Q: What does PBEsol give for the point defect Al_Mg (site 3 of 3) in ZnMg5O6 [C2/m, monoclinic] (site fraction 1/10)?
A: The cell length a is 15.56 Å, the length of lattice vector b is 3.000 Å, the c-axis length is 5.227 Å, the average of the 6 shortest interatomic distances from the doping site is 1.999 Å and the per-atom volume change ΔV/V0 is 1.757 %.

Q: What does r2SCAN give for the point defect Ga_Si in HfSiN2O [P21, monoclinic] (site fraction 1/6)?
A: The cell length a is 5.877 Å, the length of lattice vector b is 5.140 Å, the c-axis length is 5.964 Å, the average of the 4 shortest interatomic distances from the doping site is 1.884 Å and the per-atom volume change ΔV/V0 is 2.419 %.

Task: estimate the PBEsol result for AlIn2N2P [P3m1, trigonal].
Answer: cell length a 3.598 Å and c-axis length 17.89 Å

Task: estimate the PBE result for Au substituting for Mg in CaMgHf2P4 [P4/mmm] (1 in 8).
Answer: cell length a 5.385 Å, c-axis length 5.353 Å, average of the 6 shortest interatomic distances from the doping site 2.557 Å and per-atom volume change ΔV/V0 0.078 %

Task: estimate the PBE+D3(BJ) result for Sn2S3Se [P-1, triclinic].
Answer: cell length a 3.714 Å, length of lattice vector b 6.421 Å and c-axis length 12.30 Å

Task: estimate the PBEsol result for the point defect Hf_Zr in NiCoZrSi2 [I-4m2, tetragonal] (site fraction 1/5).
Answer: cell length a 3.706 Å, c-axis length 9.658 Å, average of the 16 shortest interatomic distances from the doping site 2.951 Å and per-atom volume change ΔV/V0 -0.296 %

Q: What does PBEsol give for Ga2CS [R3m, rhombohedral]?
A: The cell length a is 3.504 Å, the c-axis length is 18.35 Å, the calculated density is 4.684 g/cc, the average nearest-neighbour interatomic distance is 2.086 Å and the closest atom–atom distance is 1.971 Å.

Task: estimate the PBE+D3(BJ) result for VMoS4 [P-6m2, hexagonal].
Answer: cell length a 3.144 Å and c-axis length 11.81 Å

Task: estimate the PBE result for Cd substituting for Ga in CuAu-I ordered InGaAs2 [P-4m2] (1 in 8).
Answer: cell length a 4.233 Å, c-axis length 6.006 Å, average of the 4 shortest interatomic distances from the doping site 2.647 Å and per-atom volume change ΔV/V0 1.023 %

Q: What does PBE give for a 2D sheet of MoW2S3Se3?
A: The cell length a is 3.251 Å, the length of lattice vector b is 16.88 Å, the average nearest-neighbour interatomic distance is 2.456 Å, the thickness t measured between outermost atomic centres is 3.431 Å and the average distance from S to its 3 nearest neighbors is 2.419 Å.

Task: estimate the PBE+D3(BJ) result for HgCd2Cl6 [C2/m, monoclinic].
Answer: cell length a 11.85 Å, length of lattice vector b 3.882 Å, c-axis length 10.71 Å, calculated density 4.642 g/cc, average nearest-neighbour interatomic distance 2.660 Å and lattice parameter β (conventional cell) 112.1 deg

Q: What does PBEsol give for Pb5S2Se2Te [R-3m, rhombohedral]?
A: The cell length a is 4.305 Å, the c-axis length is 52.71 Å, the calculated density is 8.158 g/cc, the average nearest-neighbour interatomic distance is 3.021 Å and the closest atom–atom distance is 2.971 Å.

Task: estimate the PBE result for Ga substituting for Cd (next to 2 Se and 2 Te) in Cd5S2Se2Te [I-4m2] (10% Ga).
Answer: cell length a 4.376 Å, c-axis length 30.62 Å, average of the 4 shortest interatomic distances from the doping site 2.672 Å and per-atom volume change ΔV/V0 -0.374 %

Task: estimate the r2SCAN result for the point defect Zr_Hf in NbHfC2 [P4/mmm, tetragonal] (site fraction 1/8).
Answer: cell length a 3.224 Å, c-axis length 4.552 Å, average of the 6 shortest interatomic distances from the doping site 2.294 Å and per-atom volume change ΔV/V0 0.316 %

Task: estimate the r2SCAN result for the point defect As_Se (next to 2 Ga and 4 In) in GaInSe2 [P4/mmm, tetragonal] (site fraction 1/16).
Answer: cell length a 4.024 Å, c-axis length 5.636 Å, average of the 6 shortest interatomic distances from the doping site 2.765 Å and per-atom volume change ΔV/V0 -0.937 %

Q: What does LDA give for MnLiKO2 [C2/m, monoclinic]?
A: The cell length a is 10.68 Å, the length of lattice vector b is 3.335 Å and the c-axis length is 8.132 Å.

Task: estimate the PBE result for AlInS3 [R3c, rhombohedral].
Answer: cell length a 6.365 Å and c-axis length 17.03 Å

Task: estimate the r2SCAN result for the point defect In_Bi in tetragonal scheelite bismuth orthovanadate [I41/a, tetragonal] (site fraction 1/4).
Answer: cell length a 5.065 Å, c-axis length 11.45 Å, average of the 8 shortest interatomic distances from the doping site 2.338 Å and per-atom volume change ΔV/V0 -3.618 %

Q: What does PBE give for Zn4RbAs3 [P4/mmm, tetragonal]?
A: The cell length a is 4.218 Å and the c-axis length is 10.49 Å.
In the lab, it shows a = 4.171, c = 10.355 Å (200 K, diffraction).

Task: estimate the PBE+D3(BJ) result for Ga substituting for Zn in MgZnCl4 [C2/m] (16.7% Ga).
Answer: cell length a 11.88 Å, length of lattice vector b 3.602 Å, c-axis length 6.234 Å, average of the 6 shortest interatomic distances from the doping site 2.591 Å and per-atom volume change ΔV/V0 1.185 %

Q: What does PBE give for MgZnO2 [Cm]?
A: The cell length a is 21.63 Å, the length of lattice vector b is 3.299 Å and the c-axis length is 5.692 Å.

Task: estimate the PBEsol result for the point defect Ge_Bi in Bi2AlTlHf [P-4m2, tetragonal] (site fraction 1/10).
Answer: cell length a 4.141 Å, c-axis length 8.847 Å, average of the 6 shortest interatomic distances from the doping site 2.731 Å and per-atom volume change ΔV/V0 -1.999 %

Q: What does PBEsol give for the point defect O_C (next to 6 Zr) in Al2TaZr3C2 [P3m1, trigonal] (site fraction 1/8)?
A: The cell length a is 3.213 Å, the c-axis length is 14.31 Å, the average of the 6 shortest interatomic distances from the doping site is 2.269 Å and the per-atom volume change ΔV/V0 is -1.121 %.

Task: estimate the r2SCAN result for In substituting for Ag in B11 TiAg [P4/nmm] (25% In).
Answer: cell length a 2.952 Å, c-axis length 8.107 Å, average of the 12 shortest interatomic distances from the doping site 2.964 Å and per-atom volume change ΔV/V0 3.076 %